{"compound": "monoclinic MnNiO₂", "space_group": "P2/m, No. 10", "method": "GGA-PBE", "cell volume per atom [Å³/atom]": 10.0}
{"compound": "monoclinic Cd₄SSeTe₂", "space_group": "C2/m, No. 12", "method": "MACE-MPA-0 (machine-learned potential)", "cell volume per atom [Å³/atom]": 25.5}
{"compound": "tetragonal NiCu₂", "space_group": "I4/mmm, No. 139", "method": "GGA-PBEsol", "cell volume per atom [Å³/atom]": 10.9}
{"compound": "Ge", "space_group": "P43212", "method": "PET-OMAD-S (machine-learned potential)", "cell volume per atom [Å³/atom]": 20.2, "measured": "volume = 20.45 Å³/atom (diffraction)"}
{"compound": "orthorhombic WMo₂Al", "space_group": "Ama2, No. 40", "system": "uniaxial strain ε = -2.4% along [001]", "method": "r²SCAN", "cell volume per atom [Å³/atom]": 15.1}
{"compound": "rock salt titanium nitride", "method": "GGA-PBE", "cell volume per atom [Å³/atom]": 9.6, "measured": "volume = 9.49 Å³/atom (diffraction)"}
{"compound": "YLuSi2O7", "space_group": "C2/m", "method": "r²SCAN", "cell volume per atom [Å³/atom]": 12.8}
{"compound": "hexagonal TiMoN₂", "space_group": "P6̄m2, No. 187", "system": "-2% biaxial strain parallel to (101̄0)", "method": "GGA-PBE", "cell volume per atom [Å³/atom]": 9.7}
{"compound": "tetragonal Cu₂CdSnTe₄", "space_group": "I4̄2m, No. 121", "method": "GGA-PBEsol", "cell volume per atom [Å³/atom]": 29.5}
{"compound": "cubic silicon nitride", "method": "revPBE", "cell volume per atom [Å³/atom]": 8.6, "measured": "Si3N4 (P63/m): volume = 10.39 Å³/atom (200 K, diffraction)"}
{"compound": "tetragonal Fe₁₃Mn₃", "space_group": "P4/mmm, No. 123", "method": "GGA-PBE", "cell volume per atom [Å³/atom]": 11.2}
{"compound": "orthorhombic TaSbO₅", "space_group": "Cmmm, No. 65", "system": "pressurized to 5 GPa", "method": "PET-OMAD-S (machine-learned potential)", "cell volume per atom [Å³/atom]": 17.8}
{"compound": "tetragonal Sr₂RuSnO₆", "space_group": "I4/m, No. 87", "system": "uniaxial strain ε = -0.75% along [110]", "method": "MACE-MPA-0 (machine-learned potential)", "remark": "not the ground state", "cell volume per atom [Å³/atom]": 13.2}
{"compound": "monoclinic Zn₂GaAl₃O₈", "space_group": "Cm, No. 8", "method": "GGA-PBE", "cell volume per atom [Å³/atom]": 10.4}
{"compound": "CuAu-ordered Al₀.₅Ga₀.₅As", "system": "uniaxial strain ε = +1% along [100]", "method": "r²SCAN", "cell volume per atom [Å³/atom]": 22.9}
{"compound": "spinel ZnSc₂S₄", "method": "PET-OMat-S (machine-learned potential)", "cell volume per atom [Å³/atom]": 21.0}
{"compound": "rhombohedral Zn₃InGaO₆", "space_group": "R3m, No. 160", "system": "uniaxial strain ε = +3% along [0001]", "method": "GGA-PBE", "cell volume per atom [Å³/atom]": 12.5}
{"compound": "wurtzite CuCl", "space_group": "P63mc", "method": "GFN1-xTB (tight binding)", "cell volume per atom [Å³/atom]": 20.9, "measured": "volume = 21.25 Å³/atom (diffraction)"}
{"compound": "orthorhombic Fe₂GeO", "space_group": "Cmmm, No. 65", "method": "GGA-PBEsol", "cell volume per atom [Å³/atom]": 11.5}
{"compound": "ZrTi2N3", "space_group": "Immm", "system": "-3% biaxial strain in the (001) plane", "method": "GGA-PBE", "cell volume per atom [Å³/atom]": 10.1}
{"compound": "trigonal MgZn₂O₃", "space_group": "P3m1, No. 156", "system": "-2.4% biaxial strain parallel to (0001)", "method": "PET-MAD-S 1.6 (machine-learned potential)", "cell volume per atom [Å³/atom]": 11.5}
{"compound": "cubic Rb₂AgInBr₆", "space_group": "Fm3̄m, No. 225", "system": "+1.2% biaxial strain parallel to (001)", "method": "GGA-PBEsol", "cell volume per atom [Å³/atom]": 32.5}
{"compound": "orthorhombic TiW₂NbSi₄", "space_group": "Pmm2, No. 25", "method": "GGA-PBE", "cell volume per atom [Å³/atom]": 15.3}
{"compound": "tetragonal Ba₄ZrTiSn₂O₁₂", "space_group": "I4/mmm, No. 139", "method": "GGA-PBEsol", "cell volume per atom [Å³/atom]": 13.9}
{"compound": "tetragonal Li₂Ca₂AsSb", "space_group": "P4mm, No. 99", "method": "GGA-PBEsol", "cell volume per atom [Å³/atom]": 28.8}
{"compound": "InAl3P4", "space_group": "P3m1", "system": "+1% biaxial strain in the (11-20) plane", "method": "GFN1-xTB (tight binding)", "cell volume per atom [Å³/atom]": 23.0}
{"compound": "Ag4ClI3", "space_group": "Cm", "system": "at 0.5 GPa", "method": "SevenNet-l3i5 (machine-learned potential)", "cell volume per atom [Å³/atom]": 33.9}
{"compound": "rhombohedral Co₃NiAl₄", "space_group": "R3, No. 146", "method": "PET-OMat-S (machine-learned potential)", "cell volume per atom [Å³/atom]": 12.2}
{"compound": "tetragonal ordered Al₀.₅In₀.₅As", "space_group": "P4/mmm, No. 123", "method": "GGA-PBEsol", "cell volume per atom [Å³/atom]": 20.2}
{"compound": "tetragonal Sr₂CoMnO₅", "space_group": "P4/mmm, No. 123", "system": "uniaxial strain ε = +1.2% along [001]", "method": "MACE-MPA-0 (machine-learned potential)", "cell volume per atom [Å³/atom]": 13.2}
{"compound": "orthorhombic Pb₂Zn₃S₄Se", "space_group": "Imm2, No. 44", "method": "GGA-PBEsol", "cell volume per atom [Å³/atom]": 24.8}
{"compound": "ScYO3", "space_group": "R3c", "system": "-2.25% uniaxial strain along [0001]", "method": "PET-MAD-S 1.6 (machine-learned potential)", "cell volume per atom [Å³/atom]": 12.7}